2H-NiSrO3, -1.5% uniaxial strain along [1-100] / GGA-PBEsol (remark: doubtful) / CBM effective mass 1.20 m_0
AlIr6Zn5 (Immm) / r²SCAN / d_max from Ir to its first coordination shell 2.611 angstrom
K3CsCl8F4 (I4/mmm) / vdW-DF2 (remark: doubtful) / harmonic mean of the directional hole effective masses 2.558 m_0
C12H12Br2Cl2CuN2 (P-1), +1.5% biaxial strain in the (001) plane / N12-SX / maximum site-projected spin moment 0.598 Bohr magnetons
CrLiCs2Br6 (P-3m1), spins parallel / MS-PBEl / net magnetic moment μ 0.30 μ_B/atom
Al5NiCoRu3 (P4mm), at 8 GPa / r²SCAN / unit cell dimension a 2.917 angstrom / c-axis lattice parameter 14.32 angstrom / ρ 7.575 g/cc / mean nearest-neighbor separation 2.499 angstrom / smallest first-neighbour distance of ruthenium 2.496 angstrom / d_max from Ru to its first coordination shell 3.008 angstrom
RuMnGdGe2 (I-4m2), +3% biaxial strain in the (001) plane, other dimensions held / PET-OMat-S (machine-learned potential) / energy difference ΔE with respect to the unstrained lattice 21.89 meV/atom / ⟨σ_∥⟩ (tension positive) 6.066 GPa
In2O3 (C2/m) / SCAN+rVV10 / calculated E_g (direct) 1.159 eV; vs experiment: In2O3 (cubic bixbyite, Ia-3): band gap = 2.7 eV (single crystal, photoemission)
In2Ga3As5 (Cm) / PET-OMat-S (machine-learned potential) / shear modulus (VRH average) 30.87 GPa / Young's modulus (Voigt–Reuss–Hill average) 77.72 GPa / Voigt-Reuss-Hill Poisson ratio ν_VRH 0.259 / empirically estimated Vickers hardness 4.662 GPa / v_L (polycrystal) 4.278 km s⁻¹ / speed of sound (shear waves, polycrystal) 2.440 km s⁻¹
CrO (P42/mmc), -0.8% biaxial strain in the (001) plane / MACE-MPA-0 (machine-learned potential) (remark: doubtful: it relaxed to a cell whose proportions differ from the given one's by over 8%) / V/N 12.8 Å³ per atom
BiSeI (P21/m) / SevenNet-l3i5+D3(BJ) (machine-learned potential) / V/N 34.7 Å³ per atom; vs experiment: BiSeI (Pnma): volume = 32.34 Å³/atom (293 K, diffraction)
AlMo8 (I4/mmm) / PBEsol+DMFT / largest paramagnetic-state d-shell local moment at long times 0.050 Bohr magnetons / instantaneous d-shell moment (maximum over sites) 1.749 Bohr magnetons / quasiparticle mass enhancement 1/Z 1.095
Sn3Ge12Pb (P3m1) / PET-OMat-S (machine-learned potential) / V/N 27.5 Å³ per atom
CuNaSe (P63/mmc) / PBE0-1/3 / calculated band gap 2.45 eV
Ru2BaSiP (I4mm), -3% uniaxial strain along [001] / HSE / density of states within about 0.2 eV of the Fermi energy 0.302 states/eV per atom / energy difference ΔE with respect to the unstrained lattice 4.067 meV/atom / uniaxial tensile stress (negative in compression) -2.219 GPa
Bi7SbS12 (Pm) / HSE06+D3(BJ) / calculated E_g (direct) 2.002 eV
Ti2Ca2O5 (P4/mmm) / PBEsol+SOC / density of states within about 0.2 eV of the Fermi energy 0.360 states/eV per atom
Ba3SiO (Pm-3m) / GGA-PBEsol / E_f -1.23 eV/atom
W3TiCN3 (P3m1) / MACE-MPA-0 (machine-learned potential) / E_f -0.41 eV/atom
ZrTe5 (Cmcm) / r2SCAN+D3(BJ) / E_f -0.57 eV/atom
NbAsO5 (P4/nmm) / GGA-PBEsol / lowest zone-centre optic mode frequency (negative when imaginary) -70.92 cm⁻¹ / one-third of the trace of the high-frequency dielectric tensor 4.482 / mean long-wavelength refractive index 2.117 / Δn (n_e − n_o) -0.043
Mg2Cd3SeTe4 (Cm) / AM05 / harmonic mean of the directional hole effective masses 0.288 m_0
AmO2 (I41/amd) / r²SCAN / E_f -3.03 eV/atom; vs experiment: AmO2 (Fm-3m): formation enthalpy = -932.3 kJ/mol (298 K, solution calorimetry)
Hf3TiPt6 (Amm2), -0.5% biaxial strain in the (001) plane / r²SCAN / unit cell dimension a 4.818 angstrom / b 4.820 angstrom / c-axis lattice parameter 14.65 angstrom / ρ 17.12 g/cc / mean nearest-neighbor separation 2.716 angstrom / smallest first-neighbour distance of titanium 2.662 angstrom
ordered SnSe0.5Te0.5, nanosheet / HSE / unit cell dimension a 4.351 angstrom / b 4.568 angstrom / mean nearest-neighbor separation 2.810 angstrom / height difference Δz between the highest and lowest atoms 9.332 angstrom / smallest first-neighbour distance of selenium 2.727 angstrom / d_max from Se to its first coordination shell 2.846 angstrom
Ta8Ru (I4/mmm), +3% biaxial strain in the (100) plane / r²SCAN / density of states within about 0.2 eV of the Fermi energy 0.935 states/eV per atom / energy difference ΔE with respect to the unstrained lattice 27.04 meV/atom / ⟨σ_∥⟩ (tension positive) 8.063 GPa
Lu2O2Cl5 (Cmmm) / r²SCAN / E_f -1.73 eV/atom
CsNa2VSe4 (I-42m) / r²SCAN / bulk modulus 20 GPa
Mg2Pb2S2TeSe (Pm) / GGA-PBEsol / calculated band gap 1.38 eV
Cu4Y3Ge4 (Immm), +3% uniaxial strain along [001] / r²SCAN / energy difference ΔE with respect to the unstrained lattice 8.863 meV/atom / uniaxial tensile stress (negative in compression) 5.232 GPa
Ni4PtRh5 (P3m1), -1.2% uniaxial strain along [0001] / r²SCAN / calculated band gap 0.00 eV
MoWTa2Se8 (P-6m2), +1.6% uniaxial strain along [11-20] / r2SCAN+D3(BJ) / calculated band gap 0.00 eV